According to HSE06+D3, beta-tellurium(IV) oxide (space group Pbca) (under uniaxial strain of +1.6% in the [001] direction) has a longest O–X distance (X = first-shell neighbor) of 2.124 angstrom. At the revTPSS level, the tantalum tungsten nitride TaWN2 (space group P-3m1) shows a density of states within about 0.4 eV of the Fermi energy of 0.361 states/eV per atom. According to r2SCAN+D3(BJ), AsCl5 (space group P63/mmc) has a volume per atom of 28 Å³ per atom. According to hybrid DFT (HSE06), Ge1 Sc2 Se4 (space group C2/m) has an a-axis lattice constant of 14.61 angstrom, a length of lattice vector b of 3.885 angstrom, a cell parameter along the c axis of 6.730 angstrom, a crystallographic density D_x of 4.619 g/cm³ and an avg. NN distance r_NN of 2.689 angstrom. According to PET-OMat-S (machine-learned potential), Ag1 B1 C4 N3 P1 (space group R3m) has a volume per atom of 21 Å³ per atom. At the PET-MAD-S 1.6 (machine-learned potential) level, Mg5 Pb1 S1 Se5 (space group R3) shows a Hill-averaged shear modulus G_H of 12.76 GPa, an E_VRH of 34.81 GPa, an elastic constant C11 of 62.14 GPa, an elastic constant C12 of 41.32 GPa, an elastic constant C13 of 31.80 GPa and an elastic constant C33 of 54.56 GPa. According to DFT (PBEsol), the Ba-Ca-Pt compound BaCaPt (space group P4/nmm) (remark: without LO-TO splitting) has a highest Γ-point phonon frequency of 234 cm-1. According to hybrid DFT (HSE06), ordered Hg0.5Cd0.5Se0.5Te0.5 (space group P3m1) (+2.4% axial strain along [1-100] at fixed cross-section) has a calculated E_g of 0.2 eV. At the DFT (r2SCAN) level, CaMnO3 (space group Pm-3m) (remark: not the ground state) shows a volume per atom of 10 Å³ per atom. At the DFT (r2SCAN) level, the yttrium zirconium sulfide Y2Zr2S7 (space group Fd-3m) (remark: doubtful) shows a m_h* (harmonic average over directions) of 0.525 m₀. At the SevenNet-0+D3(BJ) (machine-learned potential) level, ordered Mg0.5Cd0.5PbO2 (space group Pmm2) (remark: doubtful: it relaxed to a cell whose proportions differ from the given one's by over 8%) shows a bulk elastic modulus of 31 GPa. At the MACE-MPA-0+D3(BJ) (machine-learned potential) level, Cl1 Se1 Y1 (space group Pmmn) (remark: without LO-TO splitting) shows a highest Γ-point phonon frequency of 257 cm-1. According to DFT (PBEsol), the calcium ruthenium nickel oxide CaRuNi3O8 (space group R-3m) (remark: doubtful) has a formation energy of -1.2 eV/atom. At the PET-OMat-S (machine-learned potential) level, Mo1 O6 Sb2 (space group Aea2) shows a Hill-averaged shear modulus G_H of 22.35 GPa, an E_VRH of 52.18 GPa, a polycrystalline Poisson's ratio ν (Hill average) of 0.167, a longitudinal wave speed c_L in a polycrystal of 3.240 km/s, a transverse elastic wave velocity in the polycrystal of 2.048 km/s and a Debye temperature derived from elastic moduli of 271.6 K. At the hybrid DFT (HSE06) level, Ni5AuIn9 (space group P31m) shows a volume per atom of 18 Å³ per atom. At the PBEsol+DMFT level, iron monoaluminide (space group Pnma) shows a calculated E_g of 0.0 eV. When FeAl (Pm-3m) is measured, the band gap is 0 eV (metallic, no gap).